GGA-PBE gives Ti<sub>3</sub>Hf<sub>2</sub>N<sub>5</sub> in I4/mmm (+2.4% strain applied along the [001] axis) a calculated band gap of 0.00 eV.
r2SCAN+rVV10 predicts that YFe2Si2 in I4/mmm has a volume of 14.6 Å³/atom.
Experiment gives TiPbO3 (P4mm) a Debye temperature of 337 K (polycrystal, calorimetric, specific heat). GGA-PBE predicts that cubic TiPbO<sub>3</sub> in Pm-3m (Pmmm initial structure) has a transverse speed of sound in a polycrystal of 3.362 km/s and an elastic Debye temperature of 480.2 K.
GGA-PBEsol predicts that Hg2In in I4/mmm has a volume of 24.2 Å³/atom.
PET-OMat-S (machine-learned potential) gives Hf<sub>2</sub>FeLiO<sub>6</sub> in R3 a shear modulus (Hill average) of 66.90 GPa, a Young's modulus (Hill average) of 172.3 GPa, an elastic constant C11 of 256.3 GPa, an elastic constant C12 of 113.0 GPa, an elastic constant C13 of 70.85 GPa and an elastic constant C33 of 211.8 GPa.
MACE-MPA-0 (machine-learned potential) predicts that Ni<sub>2</sub>GeSi in P2<sub>1</sub> (-2.4% equibiaxial strain in (001)) has an energy relative to the unstrained cell of 7.708 meV/atom and a mean in-plane stress, positive in tension of -4.152 GPa.
PBE+D3(BJ)+U predicts that Lu<sub>2</sub>O<sub>2</sub>Se in P-3m1 (with the lattice vectors of Pr<sub>2</sub>O<sub>2</sub>Se) has a calculated band gap of 1.57 eV.
MACE-MPA-0 (machine-learned potential) gives NbFeBa<sub>2</sub>O<sub>6</sub> in P4/mmm a lowest optical phonon at the zone centre (negative if imaginary) of -112.9 cm⁻¹.
GGA-PBEsol gives Ga<sub>2</sub>In<sub>2</sub>P<sub>3</sub>Sb in Pm a density of states within about 0.2 eV of the Fermi level of 0.017 states/eV per atom.
GGA-PBE predicts that AlTaZrC in P6<sub>3</sub>mc has a volume of 15.7 Å³/atom.
SevenNet-l3i5 (machine-learned potential) gives Al<sub>4</sub>P<sub>3</sub>As in Amm2 a lowest optical phonon at the zone centre (negative if imaginary) of 86.45 cm⁻¹.
DFT-LDA gives AlGaCo<sub>2</sub> in P4/mmm a density of states within about 0.2 eV of the Fermi level of 0.524 states/eV per atom and a mean Fermi velocity of 2.598 10⁵ m/s.
PET-OMat-S (machine-learned potential) gives Ta<sub>3</sub>WO<sub>8</sub> in Pmmm a volume of 12.2 Å³/atom.
In experiments on ZrGe2 (Cmcm), the band gap is 0 eV (oC12 (ZrSi2), a metal, no gap). GGA-PBE predicts that ZrGe2 in Cmcm has a calculated band gap of 0.00 eV.
DFT-LDA gives PdPtFe<sub>2</sub> in I4/mmm a magnetic moment of 1.65 μB/atom.
In experiments on unstrained Zn0.5Mg0.5Ga2O4 (alloy, spinel, Fd-3m), the optical gap is 4.75 eV (single crystal, pseudo-direct, optical absorption). GGA-PBE predicts that MgZnGa4O8 in F-43m (+2.4% biaxial strain in the (110) plane, other dimensions held) has a calculated band gap of 2.23 eV.
PET-MAD-S 1.6 (machine-learned potential) predicts that GaKSe<sub>2</sub> in I-42d (+2.4% biaxial (001) strain at constant perpendicular cell length) has an energy relative to the unstrained cell of 8.564 meV/atom and a mean in-plane stress, positive in tension of 1.860 GPa.
MACE-MPA-0 (machine-learned potential) predicts that SnSeO5 in Pnma has a formation energy of -1.02 eV/atom.
MACE-MPA-0 (machine-learned potential) gives HfZr3S4O4 in Cmmm (remark: without LO-TO splitting) a highest zone-center phonon of 620 cm-1.
GGA-PBE gives V3Cr12Ni8B6 in Fm-3m a formation energy of -0.15 eV/atom.
GGA-PBEsol gives In<sub>3</sub>Mg<sub>5</sub> in P3m1 (with the lattice vectors of Cd<sub>5</sub>In<sub>3</sub>) a density of states within about 0.2 eV of the Fermi level of 0.435 states/eV per atom.
rSCAN gives RbGaCuAs2 in P-4m2 (at 4 GPa) (remark: doubtful) a density of states within about 0.2 eV of the Fermi level of 0.184 states/eV per atom.
r2SCAN meta-GGA gives Zr3SiO8 in P4/mmm (at 4.5 GPa) a calculated smallest direct gap of 1.553 eV.
GGA-PBEsol gives CrW<sub>3</sub>O<sub>12</sub> in Pmmm (with the lattice vectors of W<sub>3</sub>MoO<sub>12</sub>) (remark: doubtful) a density of states within about 0.4 eV of the Fermi level of 0.393 states/eV per atom.